DFT results

Calculations on B6P (space group R-3m) (at 1.5 GPa) with MACE-MPA-0 (machine-learned potential) yield a volume per atom of 8.9 Å^3/atom.
With DFT (LDA), we obtain for AgZn (space group P-6m2) a volume per atom of 14.7 Å^3/atom. As measured, AgZn (Pm-3m) has a volume of 15.72 Å³/atom (diffraction).
With DFT-PBEsol, we obtain for MnP (space group Pnma) a volume per atom of 11.1 Å^3/atom. Experimentally, it has a volume of 12.34 Å³/atom (diffraction).
With PBE+U, we obtain for BiCrMn₆O₁₂ (space group Cm) a volume per atom of 11.0 Å^3/atom.
Calculations on CoFe (space group Imma) with PET-OMat-S (machine-learned potential) yield a volume per atom of 11.4 Å^3/atom. Experimentally, CoFe (Pm-3m) has a volume of 11.66 Å³/atom (diffraction).
Calculations on NbVO₄ (space group Cmmm) (uniaxially strained by +1.5% along [001]) with DFT-r2SCAN yield a volume per atom of 11.0 Å^3/atom.
Calculations on VGe₃ (space group Pm-3n) (uniaxially strained by +0.8% along [111]) with MACE-MPA-0 (machine-learned potential) yield a volume per atom of 15.5 Å^3/atom.
With BLYP, we obtain for NaLaPb₂O₆ (space group I-42m) a volume per atom of 16.1 Å^3/atom.